With hybrid DFT (HSE06), we obtain for Al4CO4 (Cmc21) (+2.25% uniaxial strain along [001], other dimensions held) (remark: without LO-TO splitting) a highest zone-center phonon frequency of 901 cm⁻¹.
With PET-OMAD-S (machine-learned potential), we obtain for Ca3Pt4Zn (I4/mmm, No. 139) a formation energy of -0.64 eV per atom.
Calculations on B4InP4Sb (I-4, No. 82) (with the lattice vectors of GaB4P4Sb) with DFT-PBEsol yield a calculated smallest direct gap of 1.405 eV.
Calculations on AlCu (Cmme, No. 67) (with the lattice vectors of AgAl) with WC (remark: doubtful) yield a density of states within about 0.2 eV of the Fermi level of 0.348 states/eV per atom.
With DFT-PBEsol, we obtain for Cd3ZnSe4 (P3m1) a lowest optical phonon at the zone centre (negative if imaginary) of 28.28 cm⁻¹, a mean lattice thermal conductivity at 300 K of 4.556 W/(m K), a lattice thermal conductivity across the c axis at 300 K of 4.595 W/(m K), a lattice thermal conductivity along the c axis at 300 K of 4.476 W/(m K) and a mean lattice thermal conductivity at 300 K with a single isotope of each element of 4.644 W/(m K).
Calculations on NbNi4 (I4/m, No. 87) (with the lattice vectors of NbPt4) with DFT-PBEsol (remark: without LO-TO splitting) yield a highest zone-center phonon frequency of 118 cm⁻¹.
Calculations on MgZr2C (R-3m) (on the lattice of MgTi2C) with DFT-PBEsol yield a density of states within about 0.2 eV of the Fermi level of 0.366 states/eV per atom, a mean Fermi velocity of 3.403 10⁵ m/s, a Drude plasma energy (mean over directions) of 3.130 eV, a Drude plasma energy (along c) of 2.492 eV, a resistivity times mean free path, ρλ (mean over directions) of 22.55 10⁻¹⁶ Ω m² and a resistivity times mean free path, ρλ (in the basal plane) of 19.54 10⁻¹⁶ Ω m².
Calculations on HgSiSr (P63/mmc, No. 194) with DFT (r2SCAN) yield a formation energy of -0.49 eV per atom.
With DFT (r2SCAN), we obtain for AlAs3Ga3P (Pmm2, No. 25) a static dielectric constant of 12.2.
Calculations on AgRhS4Sn (Imma, No. 74) with hybrid DFT (HSE06) yield a calculated smallest direct gap of 1.915 eV.
With DFT (r2SCAN), we obtain for Cd2Ni3W (P4/mmm, No. 123) (remark: without LO-TO splitting) a highest zone-center phonon frequency of 235 cm⁻¹.
With hybrid DFT (HSE06), we obtain for Heusler InPd2Sc (Fm-3m, No. 225) (remark: without LO-TO splitting) a highest zone-center phonon frequency of 210 cm⁻¹.
Calculations on Ta4AlGe (I422) with DFT-PBEsol yield a density of states within about 0.4 eV of the Fermi level of 0.620 states/eV per atom and a highest zone-centre vibration of the computed cell of 427.4 cm⁻¹.
Calculations on Al2O7Si2 (C2/m, No. 12) with SevenNet-l3i5 (machine-learned potential) yield a shear modulus (Hill average) of 66.53 GPa, a Young's modulus (Hill average) of 178.3 GPa, a highest zone-centre vibration of the computed cell of 1225 cm⁻¹, a Poisson's ratio (Hill average) of 0.340, a longitudinal speed of sound in a polycrystal of 9.068 km/s and a transverse speed of sound in a polycrystal of 4.464 km/s.
In the lab, unstrained NiMoO4 (P2/c) shows a band gap of 1.7 eV (polycrystal, 295 K, optical reflectance edge). Calculations on wolframite-type NiMoO4 (P2/c) (-2% biaxial strain in the (010) plane) with hybrid DFT (HSE06) (remark: not the ground state) yield a calculated band gap of 3.04 eV.
Calculations on YSi2TaO8 (I-4m2) with DFT (LDA) (remark: doubtful: it includes the strain energy of another functional's geometry) yield a formation energy of -3.38 eV per atom.
With DFT (LDA), we obtain for Ag2GeTe3 (Cmc21, No. 36) (remark: doubtful: it includes the strain energy of another functional's geometry) a formation energy of 0.05 eV per atom.
With DFT-PBEsol, we obtain for CsCuSi2 (P42/mmc) (remark: without LO-TO splitting) a highest zone-center phonon frequency of 696 cm⁻¹.
With DFT (r2SCAN), we obtain for Sr2IrCu (R3m) a formation energy of -0.21 eV per atom.
With DFT-PBEsol, we obtain for As4Li4MgZn3 (P-43m, No. 215) (remark: doubtful) a static dielectric constant of 17.2.
Calculations on BCu2GaTe4 (I-4, No. 82) (under uniaxial strain of +0.5% in the [100] direction) with DFT (r2SCAN) (remark: doubtful) yield a mean electronic relative permittivity of 11.32 and a long-wavelength refractive index (mean over directions) of 3.365.
With DFT (r2SCAN), we obtain for Nb4B2SnTe (P-6m2) a lowest optical phonon at the zone centre (negative if imaginary) of 88.11 cm⁻¹.
Calculations on B2GaInN4 (I-42m, No. 121) (biaxially strained by +1.6% in the (110) plane, cell otherwise fixed) with vdW-DF2 yield a calculated band gap of 1.30 eV.
With PET-MAD-S 1.6 (machine-learned potential), we obtain for Y4Sc2C3 (C2/m) a lowest optical phonon at the zone centre (negative if imaginary) of 126.5 cm⁻¹.